Calculated properties

IrRhIn4 (space group P4/mmm) by PET-OMAD-S (machine-learned potential) → VRH shear modulus G 28.52 GPa, Young's modulus E in the Hill approximation 78.53 GPa, second-order elastic constant C11 144.2 GPa, second-order elastic constant C12 88.14 GPa, second-order elastic constant C13 86.70 GPa, second-order elastic constant C33 145.7 GPa
C4H20Cl6Ir2O6 (space group P-1), +3% uniaxial strain along [100] by PET-OMat-S+D3(BJ) (machine-learned potential) → cell volume per atom 11.2 A^3/atom
AuAlSnSe4 (space group C2), I-4 ordered phase by B1WC → calculated band gap 1.30 eV
HfZrGeO6 (space group P3m1) by HSEsol → calculated minimum vertical band gap 3.695 eV
CuZr (space group Cm), -3% uniaxial strain along [001] by DFT (r2SCAN) → calculated band gap 0.00 eV
Ba2RhPdSn4 (space group Amm2) by DFT-PBEsol → E_f -0.72 eV atom⁻¹
FrKMnF5 (space group Pmmm), under +1.8% shear between [001] and [100] by AK13 → total magnetic moment per atom 0.00 Bohr magnetons per atom
SrAu2GeS2Se2 (space group P21212), P21212 order with 54% unlike pairs by hybrid DFT (HSE06) → E_f -0.76 eV atom⁻¹
Y3Ir (space group Cmcm), pressurized to 4 GPa by DFT (LDA) → mean density of states in a window of roughly ±0.2 eV centred on EF 1.115 states/eV per atom
FePt3Ni4 (space group Immm) by vdW-DF2 (remark: doubtful: it includes the strain energy of another functional's geometry) → E_f -0.03 eV atom⁻¹
V8Cr (space group I4/mmm) by PET-OMat-S (machine-learned potential) → second-order elastic constant C11 253.3 GPa, second-order elastic constant C12 132.9 GPa, second-order elastic constant C13 133.5 GPa, second-order elastic constant C33 258.8 GPa, second-order elastic constant C44 -1.81 GPa
Ag2Cu2Zn (space group R-3m) by PET-OMat-S (machine-learned potential) → bulk modulus 105 GPa
TaNbC2 (space group P-6m2) by DFT (r2SCAN) → E_f -0.60 eV atom⁻¹
CuSn2 (space group Fm-3m) by DFT (r2SCAN) → bulk modulus 72 GPa
Sr2FeCuO4 (space group C2/m), pressurized to 4.5 GPa by HISS → calculated band gap 3.05 eV
MgGeO3 (space group P21/m), at 4 GPa by rev-vdW-DF2 → cell volume per atom 11.5 A^3/atom [experimental value: MgGeO3 (C2/c) at ambient pressure: volume 10.88 Å³/atom (293 K, diffraction)]